r²SCAN+rVV10 gives Lu₃Cu₃Sb₄ [I4̄3d] (temperature: 300) a lattice thermal conductivity along the most conductive direction at 300 K (BTE, r2SCAN) of 2.04 W/(m·K), an isotopically pure average lattice thermal conductivity at 300 K (r2SCAN, BTE) of 2.04 W/(m·K), a proportion of heat-carrying phonon scattering due to four-phonon interactions in an r2SCAN BTE calculation at 300 K of 4.0 %, a phonon mean free path at 50% cumulative lattice thermal conductivity at 300 K (BTE, r2SCAN) of 41.9 nm, an a-axis lattice thermal conductivity at 300 K (r2SCAN, phonon BTE) of 2.04 W/(m·K) and a κ_lat,b (300 K, BTE, r2SCAN) of 2.04 W/(m·K).

r²SCAN predicts that BaBi₂O₆ [P3̄1m] has a lattice thermal conductivity along the most conductive direction at 300 K (BTE, r2SCAN) of 4.95 W/(m·K).

r²SCAN predicts that Ru2ZrSi [Fm-3m] (temperature: 300) has a lattice thermal conductivity along the most conductive direction at 300 K (BTE, r2SCAN) of 16.15 W/(m·K), an isotopically pure average lattice thermal conductivity at 300 K (r2SCAN, BTE) of 18.36 W/(m·K), a proportion of heat-carrying phonon scattering due to four-phonon interactions in an r2SCAN BTE calculation at 300 K of 6.6 %, a phonon mean free path at 50% cumulative lattice thermal conductivity at 300 K (BTE, r2SCAN) of 21.9 nm, an a-axis lattice thermal conductivity at 300 K (r2SCAN, phonon BTE) of 16.15 W/(m·K) and a κ_lat,b (300 K, BTE, r2SCAN) of 16.15 W/(m·K).

r²SCAN gives LiZnP [F-43m] (temperature: 300) a lattice thermal conductivity along the most conductive direction at 300 K (BTE, r2SCAN) of 9.09 W/(m·K), an isotopically pure average lattice thermal conductivity at 300 K (r2SCAN, BTE) of 9.30 W/(m·K), a proportion of heat-carrying phonon scattering due to four-phonon interactions in an r2SCAN BTE calculation at 300 K of 7.0 %, a phonon mean free path at 50% cumulative lattice thermal conductivity at 300 K (BTE, r2SCAN) of 133.3 nm, an a-axis lattice thermal conductivity at 300 K (r2SCAN, phonon BTE) of 9.09 W/(m·K) and a κ_lat,b (300 K, BTE, r2SCAN) of 9.09 W/(m·K).

r²SCAN+rVV10 gives GeSi₅ [I4̄m2] (temperature: 300) a lattice thermal conductivity along the most conductive direction at 300 K (BTE, r2SCAN) of 74.78 W/(m·K), an isotopically pure average lattice thermal conductivity at 300 K (r2SCAN, BTE) of 74.02 W/(m·K), a proportion of heat-carrying phonon scattering due to four-phonon interactions in an r2SCAN BTE calculation at 300 K of 5.0 %, a phonon mean free path at 50% cumulative lattice thermal conductivity at 300 K (BTE, r2SCAN) of 475.7 nm, an a-axis lattice thermal conductivity at 300 K (r2SCAN, phonon BTE) of 74.78 W/(m·K) and a κ_lat,b (300 K, BTE, r2SCAN) of 74.78 W/(m·K).

r²SCAN gives Cu₄SnP₁₀ [R3m] (temperature: 300) a lattice thermal conductivity along the most conductive direction at 300 K (BTE, r2SCAN) of 2.59 W/(m·K), an isotopically pure average lattice thermal conductivity at 300 K (r2SCAN, BTE) of 2.34 W/(m·K), a proportion of heat-carrying phonon scattering due to four-phonon interactions in an r2SCAN BTE calculation at 300 K of 16.7 %, a phonon mean free path at 50% cumulative lattice thermal conductivity at 300 K (BTE, r2SCAN) of 8.6 nm, an a-axis lattice thermal conductivity at 300 K (r2SCAN, phonon BTE) of 2.17 W/(m·K) and a κ_lat,b (300 K, BTE, r2SCAN) of 2.17 W/(m·K).

r²SCAN gives Be₂GeSiN₄ [I4̄] (temperature: 300) a lattice thermal conductivity along the most conductive direction at 300 K (BTE, r2SCAN) of 109.46 W/(m·K), an isotopically pure average lattice thermal conductivity at 300 K (r2SCAN, BTE) of 111.95 W/(m·K), a proportion of heat-carrying phonon scattering due to four-phonon interactions in an r2SCAN BTE calculation at 300 K of 1.3 %, a phonon mean free path at 50% cumulative lattice thermal conductivity at 300 K (BTE, r2SCAN) of 248.8 nm, an a-axis lattice thermal conductivity at 300 K (r2SCAN, phonon BTE) of 89.44 W/(m·K) and a κ_lat,b (300 K, BTE, r2SCAN) of 89.44 W/(m·K).

r²SCAN gives AcPaO₄ [R3̄m] (temperature: 300) a lattice thermal conductivity along the most conductive direction at 300 K (BTE, r2SCAN) of 9.13 W/(m·K), an isotopically pure average lattice thermal conductivity at 300 K (r2SCAN, BTE) of 7.19 W/(m·K), a proportion of heat-carrying phonon scattering due to four-phonon interactions in an r2SCAN BTE calculation at 300 K of 5.4 %, a phonon mean free path at 50% cumulative lattice thermal conductivity at 300 K (BTE, r2SCAN) of 27.0 nm, an a-axis lattice thermal conductivity at 300 K (r2SCAN, phonon BTE) of 6.21 W/(m·K) and a κ_lat,b (300 K, BTE, r2SCAN) of 6.21 W/(m·K).

r²SCAN gives spinel ZnCo₂O₄ (temperature: 300) a lattice thermal conductivity along the most conductive direction at 300 K (BTE, r2SCAN) of 57.73 W/(m·K), an isotopically pure average lattice thermal conductivity at 300 K (r2SCAN, BTE) of 60.16 W/(m·K), a proportion of heat-carrying phonon scattering due to four-phonon interactions in an r2SCAN BTE calculation at 300 K of 4.0 %, a phonon mean free path at 50% cumulative lattice thermal conductivity at 300 K (BTE, r2SCAN) of 212.4 nm, an a-axis lattice thermal conductivity at 300 K (r2SCAN, phonon BTE) of 57.73 W/(m·K) and a κ_lat,b (300 K, BTE, r2SCAN) of 57.73 W/(m·K).

r²SCAN+rVV10 gives CuZn2GaS4 [I-4] (temperature: 300) a lattice thermal conductivity along the most conductive direction at 300 K (BTE, r2SCAN) of 17.67 W/(m·K), an isotopically pure average lattice thermal conductivity at 300 K (r2SCAN, BTE) of 17.89 W/(m·K), a proportion of heat-carrying phonon scattering due to four-phonon interactions in an r2SCAN BTE calculation at 300 K of 16.0 %, a phonon mean free path at 50% cumulative lattice thermal conductivity at 300 K (BTE, r2SCAN) of 287.2 nm, an a-axis lattice thermal conductivity at 300 K (r2SCAN, phonon BTE) of 17.67 W/(m·K) and a κ_lat,b (300 K, BTE, r2SCAN) of 17.67 W/(m·K).

r²SCAN predicts that Sr₂HgSn [Fm3̄m] (temperature: 300) has a lattice thermal conductivity along the most conductive direction at 300 K (BTE, r2SCAN) of 0.85 W/(m·K), an isotopically pure average lattice thermal conductivity at 300 K (r2SCAN, BTE) of 0.85 W/(m·K), a proportion of heat-carrying phonon scattering due to four-phonon interactions in an r2SCAN BTE calculation at 300 K of 15.0 %, a phonon mean free path at 50% cumulative lattice thermal conductivity at 300 K (BTE, r2SCAN) of 6.2 nm, an a-axis lattice thermal conductivity at 300 K (r2SCAN, phonon BTE) of 0.85 W/(m·K) and a κ_lat,b (300 K, BTE, r2SCAN) of 0.85 W/(m·K).

r²SCAN+rVV10 gives BaAu₂SiSe₄ [I222] a lattice thermal conductivity along the most conductive direction at 300 K (BTE, r2SCAN) of 1.62 W/(m·K).

r²SCAN gives YAgCu4O8 [I-4] (temperature: 300) a lattice thermal conductivity along the most conductive direction at 300 K (BTE, r2SCAN) of 8.81 W/(m·K), an isotopically pure average lattice thermal conductivity at 300 K (r2SCAN, BTE) of 6.95 W/(m·K), a proportion of heat-carrying phonon scattering due to four-phonon interactions in an r2SCAN BTE calculation at 300 K of 7.7 %, a phonon mean free path at 50% cumulative lattice thermal conductivity at 300 K (BTE, r2SCAN) of 60.2 nm, an a-axis lattice thermal conductivity at 300 K (r2SCAN, phonon BTE) of 5.97 W/(m·K) and a κ_lat,b (300 K, BTE, r2SCAN) of 5.97 W/(m·K).

r²SCAN+rVV10 gives In₂Se₃ [R3m] (temperature: 300) a lattice thermal conductivity along the most conductive direction at 300 K (BTE, r2SCAN) of 4.57 W/(m·K), an isotopically pure average lattice thermal conductivity at 300 K (r2SCAN, BTE) of 3.39 W/(m·K), a proportion of heat-carrying phonon scattering due to four-phonon interactions in an r2SCAN BTE calculation at 300 K of 9.8 %, a phonon mean free path at 50% cumulative lattice thermal conductivity at 300 K (BTE, r2SCAN) of 29.2 nm, an a-axis lattice thermal conductivity at 300 K (r2SCAN, phonon BTE) of 4.57 W/(m·K) and a κ_lat,b (300 K, BTE, r2SCAN) of 4.57 W/(m·K). In experiments on In2Se3 (β, R-3m), the thermal conductivity is 4 W/(m K) (in the basal plane, 5 nm thick layer, micro-Raman with FEA).

r²SCAN predicts that AgBe₃AlO₅ [P3̄m1] (temperature: 300) has a lattice thermal conductivity along the most conductive direction at 300 K (BTE, r2SCAN) of 86.58 W/(m·K), an isotopically pure average lattice thermal conductivity at 300 K (r2SCAN, BTE) of 64.92 W/(m·K), a proportion of heat-carrying phonon scattering due to four-phonon interactions in an r2SCAN BTE calculation at 300 K of 5.2 %, a phonon mean free path at 50% cumulative lattice thermal conductivity at 300 K (BTE, r2SCAN) of 40.0 nm, an a-axis lattice thermal conductivity at 300 K (r2SCAN, phonon BTE) of 86.58 W/(m·K) and a κ_lat,b (300 K, BTE, r2SCAN) of 86.58 W/(m·K).

r²SCAN predicts that CdV2O6 [C2/m] (temperature: 300) has a lattice thermal conductivity along the most conductive direction at 300 K (BTE, r2SCAN) of 6.22 W/(m·K), an isotopically pure average lattice thermal conductivity at 300 K (r2SCAN, BTE) of 3.75 W/(m·K), a proportion of heat-carrying phonon scattering due to four-phonon interactions in an r2SCAN BTE calculation at 300 K of 18.9 %, a phonon mean free path at 50% cumulative lattice thermal conductivity at 300 K (BTE, r2SCAN) of 7.5 nm, an a-axis lattice thermal conductivity at 300 K (r2SCAN, phonon BTE) of 2.10 W/(m·K) and a κ_lat,b (300 K, BTE, r2SCAN) of 6.22 W/(m·K).

r²SCAN gives β-Y₂Si₂O₇ (temperature: 300) a lattice thermal conductivity along the most conductive direction at 300 K (BTE, r2SCAN) of 10.87 W/(m·K), an isotopically pure average lattice thermal conductivity at 300 K (r2SCAN, BTE) of 8.53 W/(m·K), a proportion of heat-carrying phonon scattering due to four-phonon interactions in an r2SCAN BTE calculation at 300 K of 14.3 %, a phonon mean free path at 50% cumulative lattice thermal conductivity at 300 K (BTE, r2SCAN) of 40.6 nm, an a-axis lattice thermal conductivity at 300 K (r2SCAN, phonon BTE) of 10.81 W/(m·K) and a κ_lat,b (300 K, BTE, r2SCAN) of 6.32 W/(m·K). In experiments on it, the thermal conductivity is 6.3 W/(m K) (polycrystal, 295 K, steady-state thermoreflectance).

r²SCAN predicts that CeHf₇O₁₆ [C2] (temperature: 300) has a lattice thermal conductivity along the most conductive direction at 300 K (BTE, r2SCAN) of 7.26 W/(m·K), an isotopically pure average lattice thermal conductivity at 300 K (r2SCAN, BTE) of 6.16 W/(m·K), a proportion of heat-carrying phonon scattering due to four-phonon interactions in an r2SCAN BTE calculation at 300 K of 3.6 %, a phonon mean free path at 50% cumulative lattice thermal conductivity at 300 K (BTE, r2SCAN) of 34.9 nm, an a-axis lattice thermal conductivity at 300 K (r2SCAN, phonon BTE) of 7.25 W/(m·K) and a κ_lat,b (300 K, BTE, r2SCAN) of 4.34 W/(m·K).

r²SCAN predicts that ordered ZnSe₀.₂₅S₀.₇₅ [I4̄2m] (temperature: 300) has a lattice thermal conductivity along the most conductive direction at 300 K (BTE, r2SCAN) of 23.75 W/(m·K), an isotopically pure average lattice thermal conductivity at 300 K (r2SCAN, BTE) of 24.12 W/(m·K), a proportion of heat-carrying phonon scattering due to four-phonon interactions in an r2SCAN BTE calculation at 300 K of 16.0 %, a phonon mean free path at 50% cumulative lattice thermal conductivity at 300 K (BTE, r2SCAN) of 256.1 nm, an a-axis lattice thermal conductivity at 300 K (r2SCAN, phonon BTE) of 22.15 W/(m·K) and a κ_lat,b (300 K, BTE, r2SCAN) of 22.15 W/(m·K).

r²SCAN predicts that GeSiB₇As₇ [Pmm2] (temperature: 300) has a lattice thermal conductivity along the most conductive direction at 300 K (BTE, r2SCAN) of 258.41 W/(m·K), an isotopically pure average lattice thermal conductivity at 300 K (r2SCAN, BTE) of 242.64 W/(m·K), a proportion of heat-carrying phonon scattering due to four-phonon interactions in an r2SCAN BTE calculation at 300 K of 11.0 %, a phonon mean free path at 50% cumulative lattice thermal conductivity at 300 K (BTE, r2SCAN) of 346.2 nm, an a-axis lattice thermal conductivity at 300 K (r2SCAN, phonon BTE) of 256.06 W/(m·K) and a κ_lat,b (300 K, BTE, r2SCAN) of 258.41 W/(m·K).

r²SCAN gives ZnAl₂SiAs₄ [I4̄2m] (temperature: 300, grain: 20) a lattice thermal conductivity along the most conductive direction at 300 K (BTE, r2SCAN) of 30.71 W/(m·K), an isotopically pure average lattice thermal conductivity at 300 K (r2SCAN, BTE) of 31.82 W/(m·K), a proportion of heat-carrying phonon scattering due to four-phonon interactions in an r2SCAN BTE calculation at 300 K of 10.2 %, a phonon mean free path at 50% cumulative lattice thermal conductivity at 300 K (BTE, r2SCAN) of 363.3 nm, an a-axis lattice thermal conductivity at 300 K (r2SCAN, phonon BTE) of 30.63 W/(m·K) and a κ_lat,b (300 K, BTE, r2SCAN) of 30.63 W/(m·K).

r²SCAN predicts that ZnBeS₂ [P4̄m2] (temperature: 300, grain: 20) has a lattice thermal conductivity along the most conductive direction at 300 K (BTE, r2SCAN) of 31.08 W/(m·K), an isotopically pure average lattice thermal conductivity at 300 K (r2SCAN, BTE) of 30.29 W/(m·K), a proportion of heat-carrying phonon scattering due to four-phonon interactions in an r2SCAN BTE calculation at 300 K of 7.1 %, a phonon mean free path at 50% cumulative lattice thermal conductivity at 300 K (BTE, r2SCAN) of 138.7 nm, an a-axis lattice thermal conductivity at 300 K (r2SCAN, phonon BTE) of 31.08 W/(m·K) and a κ_lat,b (300 K, BTE, r2SCAN) of 31.08 W/(m·K).

r²SCAN+rVV10 predicts that ZnGaSnAs₃ [P222₁] has a lattice thermal conductivity along the most conductive direction at 300 K (BTE, r2SCAN) of 17.95 W/(m·K).

r²SCAN gives marcasite-type FeSe₂ [Pnnm] a lattice thermal conductivity along the most conductive direction at 300 K (BTE, r2SCAN) of 29.49 W/(m·K).